DFT results

[PBEsol+D3(BJ)] ordered Cd0.5Hg0.5Br2 in P-4m2, tetragonal: electron effective mass m* = 0.24 m_e
[DFT-PBEsol] Cu2ZnTiSe4 in I-42m, tetragonal: cell volume per atom = 21.5 A^3/atom
[PET-OMat-S (machine-learned potential)] Cu7Ni in Fm-3m: Hill shear modulus = 55.53 GPa, Hill-averaged Young's modulus = 148.5 GPa, elastic stiffness constant C11 = 190.2 GPa, elastic stiffness constant C12 = 133.1 GPa, elastic stiffness constant C44 = 86.44 GPa, Poisson's ratio νH in the Hill approximation = 0.337
[PET-MAD-S 1.6+D3(BJ) (machine-learned potential)] w-aluminum nitride, in the unit cell of GaN: Hill shear modulus = 121.3 GPa, Hill-averaged Young's modulus = 283.7 GPa, elastic stiffness constant C11 = 324.6 GPa, elastic stiffness constant C12 = 70.84 GPa, elastic stiffness constant C13 = 46.81 GPa, elastic stiffness constant C33 = 311.1 GPa [experimental value: unstrained AlN (P63mc): shear modulus = 130.8 GPa, Young's modulus = 320 GPa (295 K, ultrasonic pulse-echo overlap), C11 = 410 GPa, C12 = 149 GPa; unstrained AlN (wurtzite, P63mc): C13 = 100 GPa (300 K), C33 = 395 GPa]
[DFT-PBEsol] cadmium selenide in F-43m, cubic, in the unit cell of CdS: incompressibility = 92 GPa [experimental value: unstrained CdSe (wurtzite, P63mc): bulk modulus = 53 GPa]
[DFT-PBEsol] PbSi3CGe3 in Pmm2, orthorhombic: cell length a = 3.889 Å, unit-cell parameter b = 7.624 Å, cell length c = 5.479 Å, D_calc = 5.330 g/cm³, ⟨dNN⟩ = 2.187 Å
[DFT-PBE] PbSb2O6-type strontium metaantimonate, +3% (0001) biaxial strain: out-of-plane strain normal to (0001) = -2.698 %
[PET-OMat-S (machine-learned potential)] LiMgSb in P4/nmm, tetragonal: incompressibility = 41 GPa